Calculated properties

Task: estimate the PBE+D3 result for Zr5Ge3 (zirconium germanide) (space group P63/mcm).
Answer: formation energy -0.9 eV/atom

Task: estimate the r²SCANh result for body-centered cubic W.
Answer: elastic constant C33 588 GPa, elastic constant C44 170 GPa and elastic constant C66 170 GPa
When it is measured, the C44 is 152 GPa (single crystal, 298 K).

Task: estimate the PBE result for Mg2Cu (space group Fddd).
Answer: lattice constant a 5.280 Å, lattice constant b 9.031 Å and lattice constant c 18.344 Å
Experimentally, it has a = 9.07 Å (oF48, on the paper's own axes).

Task: estimate the PBE result for AgAsSe2 (space group R-3m).
Answer: formation energy -0.1 eV/atom
As measured, AgAsSe2 (phase not stated) has a formation enthalpy of -54.4 kJ/mol (298 K, EMF).

Task: estimate the PBE0 result for ZrSiS (space group P4/nmm).
Answer: lattice constant a 3.544 Å and lattice constant c 8.033 Å
Experiment gives it a = 3.545, c = 8.058 Å (tetragonal PbFCl type, single crystal, 293 K, single-crystal X-ray diffraction).

Q: What does optB86b-vdW give for double perovskite Cs2NaFeCl6 (space group Fm-3m)?
A: The lattice constant a is 10.289 Å.
Experiment gives it a = 10.34 Å (300 K, diffraction).

Task: estimate the RPBE result for alpha-Na2B4O7.
Answer: volume 12 Å³/atom
In the lab, Na2B4O7 (P-1) shows a volume of 10.13 Å³/atom (diffraction).

Task: estimate the revPBE result for ZrTe3O8 (space group Ia-3) (remark: of the electrons alone, at long wavelengths).
Answer: refractive index 2.09 and birefringence 0.000

Q: What does LAK give for LaFe4Sb12 (space group Im-3) (remark: in its own antiferromagnetic order)?
A: The magnetic moment is 0.0 μB/atom.

Q: What does B3LYP give for Be3Mn4Si3O12S (space group P-43n)?
A: The volume is 13 Å³/atom.
Experimentally, it has a volume of 12.14 Å³/atom (diffraction).

Task: estimate the HSE06+D3 result for intermetallic Ti2Ag (space group I4/mmm).
Answer: lattice constant a 2.882 Å and lattice constant c 11.594 Å
As measured, it has a = 2.96, c = 11.85 Å (MoSi2 type (C11b), converted to the accepted unit cell).

Task: estimate the PBEsol result for LuCd4O10B3 (space group Cm).
Answer: calculated band gap 2.0 eV

Task: estimate the revPBE result for LiV3O8 (space group P21/m).
Answer: volume 12 Å³/atom
When it is measured, the volume is 11.48 Å³/atom (diffraction).

Q: What does r2SCAN give for rock-salt TiN (space group Fm-3m)?
A: The volume is 10 Å³/atom.
Experiment gives it a volume of 9.51 Å³/atom (diffraction).

Task: estimate the optB88-vdW result for In2Na2SiS6 (space group Cc).
Answer: volume 25 Å³/atom
Experimentally, it has a volume of 24.43 Å³/atom (293 K, diffraction).

Q: What does PBE+D3 give for BaLa2ZnO5 (barium lanthanum zinc oxide) (space group I4/mcm)?
A: The volume is 15 Å³/atom.
When BaLa2ZnO5 (I4/mcm) is measured, the volume is 15.37 Å³/atom (diffraction).

Q: What does LAK give for B2 RuZr?
A: The formation energy is -0.8 eV/atom.
In the lab, it shows a formation enthalpy of -137 kJ/mol (calorimetry).

Q: What does PBEsol give for intermetallic Sc2Al (space group P63/mmc)?
A: The spin moment of Sc is 0.00 μB.

Q: What does OFR2 give for intermetallic TiRh (space group P4/mmm)?
A: The spin moment of Ti is 0.00 μB.

Task: estimate the HSEsol result for CuP2 (space group P21/c).
Answer: lattice constant a 5.750 Å, lattice constant b 4.764 Å, lattice constant c 7.462 Å and cell angle β 112.61 degrees
In the lab, it shows a = 5.8, b = 4.806, c = 7.526 Å (X-ray diffraction, on the paper's own axes).

Task: estimate the PBE result for Ni2B (nickel boride) (space group I4/mcm).
Answer: volume 9 Å³/atom
Experimentally, Ni2B (I4/mcm) has a volume of 8.82 Å³/atom (diffraction).

Task: estimate the r2SCAN result for orthoferrite FeSmO3 (space group Pnma).
Answer: volume 12 Å³/atom
When it is measured, the volume is 11.63 Å³/atom (diffraction).

Task: estimate the r²SCAN+rVV10 result for chalcopyrite InLiTe2.
Answer: volume 33 Å³/atom

Q: What does HSE06, corrected for spin-orbit coupling give for SrCd2Sb2 (strontium cadmium antimonide) (space group P-3m1)?
A: The calculated least direct gap is 0.40 eV.